Simulation summary

Crystal  Space group  Case  Method  Result  measured
orthorhombic MgO₈Si₂Zn₃  Imm2, #44  point defect Li_Mg, 1 in 4  DD-r²SCANH  calculated largest energy gap near the Fermi level 4.671 eV; calculated gap between the highest occupied and lowest unoccupied levels 0.743 eV; total spin magnetic moment of the cell 1 Bohr magnetons; highest spin moment of any atom 0.142 Bohr magnetons  -
monoclinic ZnC₄H₂O₄  C2/c, #15  -  HISS  calculated largest energy gap near the Fermi level 5.755 eV; calculated gap between the highest occupied and lowest unoccupied levels 5.755 eV  -
wurtzite GaN  P6₃mc, #186  point defect Cl_N, 12.5% Cl  r²SCAN-L  calculated largest energy gap near the Fermi level 0.757 eV; calculated gap between the highest occupied and lowest unoccupied levels 0.074 eV  undoped GaN (wurtzite, P63mc): band gap = 3.42 eV
In5Al2Sb7  Cm  B substituting for Al (site 1 of 2), 1 in 6  HSE06 hybrid DFT  calculated largest energy gap near the Fermi level 0.357 eV; calculated gap between the highest occupied and lowest unoccupied levels 0.357 eV  -
orthorhombic O₂Si  Cmc2₁, #36  point defect F_O (site 2 of 5), 1 in 16  r²SCANh  calculated largest energy gap near the Fermi level 5.079 eV; calculated gap between the highest occupied and lowest unoccupied levels 1.227 eV; total spin magnetic moment of the cell 1 Bohr magnetons; highest spin moment of any atom 0.080 Bohr magnetons  undoped O2Si (quartz, P3121): band gap = 9.0 eV (approximate)
AlSb  F-43m  -  HSE06 hybrid DFT  calculated largest energy gap near the Fermi level 1.845 eV; calculated gap between the highest occupied and lowest unoccupied levels 1.845 eV  band gap = 1.6 eV
monoclinic Ag₂CdSe₄Sn  Pm, #6  point defect Cd_Sn⁰, 32-atom cell  MS-PBEl  calculated largest energy gap near the Fermi level 0.252 eV; calculated gap between the highest occupied and lowest unoccupied levels 0.000 eV  -
Zr2TiGeO8  Cmmm  P substituting for O (next to 1 Ge and 2 Zr), 1 in 32  HSE06 hybrid DFT  calculated largest energy gap near the Fermi level 1.549 eV; calculated gap between the highest occupied and lowest unoccupied levels 1.549 eV; total spin magnetic moment of the cell 1 Bohr magnetons; highest spin moment of any atom 0.419 Bohr magnetons  -
orthorhombic MgP₂  Cmce, #64  -  HSE06 hybrid DFT  calculated largest energy gap near the Fermi level 1.326 eV; calculated gap between the highest occupied and lowest unoccupied levels 1.326 eV  -
tetragonal BaGe₂P₂  P4₂mc, #105  point defect Rb_Ba (14-fold site), 1 in 8  HSE06 hybrid DFT  calculated largest energy gap near the Fermi level 1.187 eV; calculated gap between the highest occupied and lowest unoccupied levels 0.000 eV  -
1T-S₂Ti  P-3m1, #164  -  HSE06 hybrid DFT  calculated largest energy gap near the Fermi level 0.611 eV; calculated gap between the highest occupied and lowest unoccupied levels 0.611 eV  band gap = 0.3 eV (CdI2 type, single crystal)
monoclinic BaSe₄SrTi  P2₁/m, #11  point defect Al_Ti, 1 in 4  BLYP  calculated largest energy gap near the Fermi level 1.518 eV; calculated gap between the highest occupied and lowest unoccupied levels 0.000 eV  -